First-principles data

| crystal | symmetry | case | theory | remark | result | expt. |
|---|---|---|---|---|---|---|
| wurtzite GaN | P63mc | +2% uniaxial strain along [1-100], other dimensions held | PET-OMat-S (machine-learned potential) | without LO-TO splitting | highest phonon wavenumber at q = 0 (without LO–TO splitting) 656 1/cm | unstrained GaN (P63mc): highest zone-centre phonon 692 cm⁻¹ (300 K, inelastic x-ray scattering) |
| VAlCr2Se6 | R3, No. 146 | at the lattice parameters of Cr2AlNbSe6 | DFT (PBEsol) | - | net spin moment 0.80 Bohr magnetons per atom | - |
| CoMnK2F6 | P4/mmm, No. 123 | [100] axis strained by +2.4%, remaining dimensions unchanged | DFT (PBEsol) | not the ground state | near-Fermi-level density of states (DOS, window half-width ≈ 0.2 eV) 0.563 states/eV per atom; near-EF spin polarization -72.89 %; max. atomic spin moment ms 3.995 Bohr magnetons; energy difference ΔE with respect to the unstrained lattice 2.734 meV per atom; axial stress under uniaxial loading (tensile positive) 2.515 GPa | - |
| nickel(II) chloride | - | free-standing 2D crystal | DFT (r2SCAN) | - | conduction band minimum below the vacuum level 4.95 eV | - |